Simulation summary

- chalcopyrite CuInTe2, under biaxial strain of -0.75% in the (100) plane: GGA-PBEsol volume per atom 29 Å3/atom; vs measured: unstrained CuInTe2 (I-42d): volume 29.33 Å³/atom (diffraction)
- orthorhombic SiO2 (Ima2): GGA-PBEsol volume per atom 18 Å3/atom; vs measured: SiO2 (P3121): volume 12.62 Å³/atom (diffraction)